First-principles data

a (010)-oriented Cd3 S1 Se1 Te1 surface (space group #44) (8.9 Å slab) was studied in GGA-PBE, where its theoretical energy gap equals 1.2 eV.
Within optB88-vdW, the (11-20) surface of BaHfN2 (space group R3m) (9.1 Å film) is found to have a theoretical energy gap of 0.4 eV. In the lab, bulk BaHfN2 (P4/nmm) shows a band gap of 2.17 eV (polycrystal, optical absorption edge).
Within HSEsol, a 2D slab of Fe1 P1 Te3 is found to have a theoretical energy gap of 1.1 eV.
Within rev-vdW-DF2, Fe1 Mn1 Se2 (space group #115) is found to have a theoretical energy gap of 0.0 eV.
Within HSE, Na2LiS3 (space group Amm2) is found to have a theoretical energy gap of 1.6 eV.
Within GGA-PBE, the (010) surface of PbSiGe2 (space group Cm) (10.5 Å film) (remark: doubtful: the gap is so narrow that the bands may be crossed or inverted) is found to have a theoretical energy gap of 0.0 eV.
Within LAK, ordered K0.25Na0.75Ta0.5Nb0.5O3 (space group #115) is found to have a theoretical energy gap of 2.5 eV.
Al1 B1 Ga1 N6 Sc3 (space group #8) was studied in B3LYP, where its theoretical energy gap equals 3.6 eV.
a (010)-oriented ordered In0.5Ga0.25Al0.25N surface (space group #8) (8.4 Å slab) was studied in HSE06@PBE, where its theoretical energy gap equals 1.8 eV.
ordered In0.6Al0.2Ga0.2As (space group #8) was studied in PBE0@PBE, where its theoretical energy gap equals 1.4 eV.
KNaF2 (space group R-3m) was studied in GGA-PBE, where its theoretical energy gap equals 6.2 eV.
Within GGA-PBEsol, cubic perovskite KZnF3 (space group #221) is found to have a theoretical energy gap of 3.4 eV.
Within AM05, AuCd (space group R-3m) is found to have a theoretical energy gap of 0.0 eV.
Within LDA, a 2D slab of Bi1 Sb1 Se1 Te2 (space group #160) (N = 2 layers) is found to have a theoretical energy gap of 0.4 eV.
Within HSE, α-quartz SiO2 is found to have a theoretical energy gap of 7.7 eV. Experimentally, it has a band gap of 8.9 eV (hexagonal, direct).
Within SCAN, the (110) surface of galena (PbS) (space group Fm-3m) (4.2 Å film) is found to have a theoretical energy gap of 2.0 eV. Experimentally, bulk PbS (Fm-3m) has a band gap of 0.42 eV (300 K).
Ba1 Ni1 O6 Sr1 W1 (space group #216) was studied in PBEsol0, where its theoretical energy gap equals 4.7 eV.
RbYCdAs2 (space group Cmc21) was studied in PBE0@PBE, where its theoretical energy gap equals 2.0 eV.
Within PBE0@PBE, a (11-20)-oriented C1 Cd1 Se1 Zr1 surface (space group #156) (6.0 Å slab) is found to have a theoretical energy gap of 2.4 eV.
Within rev-vdW-DF2, a (11-20)-oriented AlB2-type LuB2 surface (9.6 Å slab) is found to have a theoretical energy gap of 0.0 eV.
Within HSE06@PBE, a 2D slab of 2H-WS2 (space group #194) (N = 3 layers) is found to have a theoretical energy gap of 1.7 eV. When WS2 (single layer 1H, P63/mmc) is measured, the band gap is 2.4 eV (monolayer, film).
a (010)-oriented C1 Si7 surface (space group #8) (7.3 Å slab) was studied in r²SCAN, where its theoretical energy gap equals 0.0 eV.
Within revPBE, the (001) surface of FeSe2 (space group Pa-3) (11.4 Å film) (remark: doubtful) is found to have a theoretical energy gap of 0.3 eV. In experiments on bulk FeSe2 (orthorhombic, Pnnm), the band gap is 1.0 eV.
Within HSE, ordered Hf0.5Ti0.5O2 (space group #11) is found to have a theoretical energy gap of 4.9 eV. Measurements on Hf0.5Ti0.5O2 (orthorhombic, Pbcn) find an optical gap of 3.42 eV (film, annealed, indirect allowed transition, XPS Hf:Ti 0.38:0.62, optical absorption).
Within PW91, a (001)-oriented Ni surface (space group #225) (5.2 Å slab) is found to have a theoretical energy gap of 0.0 eV. When bulk Ni (Fm-3m) is measured, the band gap is 0 eV (a metal, no gap).
Within MS2, the (110) surface of zinc-blende ZnS (space group F-43m) (9.6 Å film) is found to have a theoretical energy gap of 2.7 eV. Experimentally, bulk ZnS (sphalerite, F-43m) has a band gap of 3.6 eV.
Within GGA-PBE, ScInO3 (space group R3c) is found to have a theoretical energy gap of 2.7 eV.
Within GW (G0W0 from PBE), ilmenite MgTiO3 is found to have a theoretical energy gap of 5.7 eV. In experiments on it, the band gap is 3.7 eV (geikielite).
Within HSE06@PBE, a (10-10)-oriented 2H-AlN surface (5.4 Å slab) is found to have a theoretical energy gap of 3.8 eV. Measurements on bulk AlN (wurtzite, P63mc) find a band gap of 6.23 eV (direct).
Within PW91, a (10-10)-oriented Ba1 Tl2 surface (space group #194) (9.1 Å slab) is found to have a theoretical energy gap of 0.0 eV.
Within GGA-PBE, ordered Sn0.5Si0.25Ge0.25O2 (space group #1) is found to have a theoretical energy gap of 2.5 eV.
L12 AuCu3 (space group Pm-3m) was studied in SCAN, where its theoretical energy gap equals 0.0 eV. Experimentally, AuCu3 (Pm-3m) has a band gap of 0 eV (a metal, no gap).